DFT results

Task: estimate the DFT-r2SCAN result for Zn6ZrSc5 in Cmmm.
Answer: volume 18 Å³/atom

Task: estimate the DFT-r2SCAN result for Ca2Cu6Ge5 in I4/mmm.
Answer: volume 17 Å³/atom

Task: estimate the DFT-r2SCAN result for PtBaAsO6 in P312.
Answer: volume 15 Å³/atom

Q: What does DFT-r2SCAN give for RuMoV6 in Amm2?
A: The volume is 13 Å³/atom.

Q: What does r2SCAN+rVV10 give for C5H9NO4 in Ibam?
A: The volume is 9 Å³/atom.
Measurements on it find a volume of 9.44 Å³/atom (295 K, diffraction).

Q: What does DFT-r2SCAN give for Ba3Pt7In2 in R-3m?
A: The volume is 22 Å³/atom.

Q: What does DFT-r2SCAN give for Rh3SrB2 in P6/mmm?
A: The volume is 13 Å³/atom.

Task: estimate the DFT-r2SCAN result for RuFeVSi in F-43m.
Answer: volume 12 Å³/atom